Simulation summary

When MoGeO$_2$ (P3m1, no. 156) (in the unit cell of MoSnO$_2$) is calculated with HSE06, the calculated bandgap is 0.00 eV. When MoTi$_2$Se$_3$Te$_3$ (P3m1, no. 156) is calculated with PBEsol+DMFT, the maximum PM-phase persistent d-shell moment is 0.129 μB, the max. d-shell μ$_{inst}$ is 1.848 μB and the quasiparticle mass renormalisation is 1.149. We ran r²SCAN on BaSrZn$_2$Sn$_2$ (P$\bar{3}$m1, no. 164) and found that its volume per atom is 29.9 Å3/atom. We ran HSE06 on KCuC$_2$N$_2$ (R$\bar{3}$m, no. 166) and found that its calculated smallest direct gap is 4.699 eV and its harmonic mean of the directional hole effective masses is 4.685 mₑ. We ran LAK on Pb2FeTaO6 (Pmm2) (remark: not the ground state) and found that its maximum atom-resolved spin moment is 4.165 μB. Experiment gives Pb2FeTaO6 (alloy, R3m) an ordered moment of 3.08 μB (for Fe, 10 K, neutron powder diffraction). We ran PBEsol on CsCdP$_3$O$_6$ (R3, no. 146) and found that its average electron effective mass is 0.89 mₑ. When CrRu2Rh6 (C2/m) (+1.2% biaxial strain in the (001) plane) is calculated with r²SCAN, the longest Rh bond length in the first coordination shell is 2.898 Å and the perpendicular strain ε$_⊥$ along the (001) normal is -0.735 %. When Nb$_3$VMoC$_5$ (Cm, no. 8) is calculated with PET-OMat-S (machine-learned potential), the formation energy from the elements is -0.36 eV atom⁻¹. When K$_2$Mg$_2$SbBi (I$\bar{4}$m2, no. 119) is calculated with HSE06, the formation energy from the elements is -0.63 eV atom⁻¹. We ran r2SCAN+D3(BJ) on PtTaS$_2$Te$_2$ (P3m1, no. 156) and found that its volume per atom is 23.0 Å3/atom. When Mn$_6$Te$_5$S (R3, no. 146) is calculated with HSE06, the volume per atom is 23.8 Å3/atom. When MnFe$_3$Pb$_4$ (R3, no. 146) is calculated with r²SCAN, the magnetization M is 1.45 μB/atom. We ran r²SCAN on Y$_4$SiO$_8$ (C2/m, no. 12) and found that its average electron effective mass is 0.57 mₑ. We ran r²SCAN on V$_4$Mo$_3$Os$_2$ (P$\bar{3}$m1, no. 164) (at 8 GPa) and found that its volume per atom is 13.7 Å3/atom. We ran EAM (force field) on Co$_2$PtNi$_3$ (P3m1, no. 156) ((0001)-plane biaxial strain: -1.2%) and found that its E$_{strain}$ is 3.617 meV/atom and its ⟨σ$_∥$⟩ (tension positive) is -4.287 GPa. We ran HSE06 on LiLa$_2$AuO$_2$Te$_2$ (P$\bar{4}$m2, no. 115) and found that its volume per atom is 21.6 Å3/atom. We ran LDA on Zr$_3$S (P6$_3$22, no. 182) and found that its volume per atom is 20.7 Å3/atom. When Nb$_2$GaSi (P6$_3$/mmc, no. 194) is calculated with PET-OMAD-S (machine-learned potential), the polycrystalline shear modulus in the Voigt-Reuss-Hill approximation is 81.89 GPa, the polycrystalline Young's modulus (Hill) is 205.6 GPa, the second-order elastic constant C$_{11}$ is 217.7 GPa, the second-order elastic constant C$_{12}$ is 74.74 GPa, the second-order elastic constant C$_{13}$ is 116.2 GPa and the second-order elastic constant C$_{33}$ is 219.5 GPa. We ran PET-OMAD-S (machine-learned potential) on Au5Cu4Bi (P3m1) (remark: without LO-TO splitting) and found that its highest Γ-point phonon frequency is 202 cm-1. When YZrN2 (P4/mmm) is calculated with rMS-RPBEl, the volume per atom is 13.3 Å3/atom. When CTe$_2$ (carbon ditelluride) (P4$_2$/mnm, no. 136) is calculated with HSE06+D3 (remark: doubtful), the average electron effective mass is 0.74 mₑ. When Nb$_6$V (R$\bar{3}$, no. 148) ((0001)-plane biaxial strain: +0.75%) is calculated with r²SCAN, the perpendicular strain ε$_⊥$ along the (0001) normal is -1.063 %. We ran HSE06 on KLiCrO$_4$ (I$\bar{4}$, no. 82) ((001)-plane biaxial strain: +2%) and found that its a-axis lattice constant is 5.668 Å, its c-axis length is 7.811 Å, its ρ is 2.144 g/cc, its mean nearest-neighbour (NN) spacing is 1.848 Å, its shortest bond length from O to its first coordination sphere is 1.631 Å and its longest O bond length in the first coordination shell is 1.631 Å. We ran HSE06 on Ni7Cu2 (P-31m) (remark: doubtful: the cell isn't fully relaxed) and found that its formation energy from the elements is -0.02 eV atom⁻¹.